DFT results

A Cl-for-Se substitution (site 1 of 2) in MoSSe (space group P6̄m2, no. 187) (1/12 substitution) was studied in PBE+D3(BJ), where its lattice constant a equals 3.207 Å, its c-axis length equals 24.76 Å, its ⟨dNN⟩ (dopant site, 3-fold coordination) equals 2.484 Å and its volume change per atom equals -0.537 %. Li₃Ga₂AlSO₅ (space group P1, no. 1) was studied in PBE+D3(BJ), where its electron band mass equals 0.40 m_0. Ga₂AlInSb₄ (space group Pm, no. 6) was studied in HSE06 (remark: doubtful: it includes the strain energy of another functional's geometry), where its energy of mixing ΔE_mix (reference states: GaAlSb₂ and GaInSb₂, both in space group R3m) equals 2.527 meV per atom. Within r²SCAN, the (001) Si surface (space group C2/m, no. 12) (4.7 Å thick hydrogen-passivated film) is found to have an IP of 5.42 eV. Na₂LiBi₃S₆ (space group C2/m, no. 12) was studied in r²SCAN, where its volume per atom equals 23.2 Å^3/atom. An ultrathin sheet of W₃MoS₇Te (space group Cm, no. 8) (number of layers: 1) was studied in PET-OMAD-S+D3(BJ) (machine-learned potential), where its cleavage energy Ecl equals 0.87 J/m^2. Within PBE, a neutral H interstitial defect in TiNbCo₄ (space group F4̄3m, no. 216) (24-atom simulation cell) is found to have a largest displacement magnitude among host-lattice atoms of 0.109 Å. Within LDA, Sc₂Te₃ (space group R3̄m, no. 166) is found to have a volume per atom of 27.4 Å^3/atom. In experiments on Sc2Te3 (Fddd), the volume is 29.41 Å³/atom (298 K, diffraction).